Computed values

monoclinic FePdSe₄ (C2/m), collinear up-up-down state by rev-vdW-DF2+SOC → net spin moment 0.06 Bohr magnetons per atom
tetragonal Ag₂CdSnTe₄ (I-42m), [001] axis strained by +2%, remaining dimensions unchanged by GGA-PBEsol → reflectivity R(λ = 589 nm) 31.16 %, index of refraction at 589 nm 3.276, extinction coefficient κ (λ = 589 nm) 0.866, index of refraction at 193 nm 1.200, extinction coefficient κ (λ = 193 nm) 1.985
AgAlS2 (P3m1) by AM05 → cell volume per atom 17.9 Å³/atom; vs lab value: volume 18.14 Å³/atom (diffraction)
LuBiAl2O6 (P4/mmm) by HISS → calculated electronic band gap 4.94 eV
orthorhombic Ta₃B₄ (Immm) by rev-vdW-DF2 (remark: doubtful: it includes the strain energy of another functional's geometry) → formation energy per atom -0.77 eV atom⁻¹
monoclinic K₂HgCl₄ (C2/m) by r²SCAN → cell volume per atom 29.1 Å³/atom; vs lab value: K2HgCl4 (Pnma): volume 30.60 Å³/atom (diffraction)
orthorhombic TaCrIrNi (Pmmm) by HSE → calculated electronic band gap 0.00 eV
ZrO2 (Pca21), +1.5% biaxial strain in the (010) plane by HSE → length of lattice vector a 5.348 Å, length of lattice vector b 5.013 Å, c-axis length 5.162 Å, density 5.914 g cm⁻³, average nearest-neighbor distance ⟨d_NN⟩ 2.063 Å, minimum distance from O to its nearest neighbors 2.032 Å; vs lab value: ZrO2 (Pca21): a = 5.26, b = 5.068, c = 5.077 Å (diffraction, on the paper's own axes); unstrained ZrO2 (phase not stated): density 5.8 g/cm³ (ceramic, 298 K)